First-principles data

When unstrained ZnSnP2 (I-42d) is measured, the thermal conductivity is 4.2 W/(m K) (polycrystal, 300 K, flash thermal diffusivity). With PET-MAD-S 1.6 (machine-learned potential), we obtain for ZnSnP2 (space group P-4m2) (+0.8% biaxial strain in the (001) plane) an average κL at 300 K of 41.62 W/(m·K), a κL (⊥ c, 300 K) of 43.72 W/(m·K), a c-axis lattice thermal conductivity at 300 K of 37.42 W/(m·K) and an isotopically pure lattice thermal conductivity κ_pure at 300 K, averaged over x, y and z of 49.67 W/(m·K).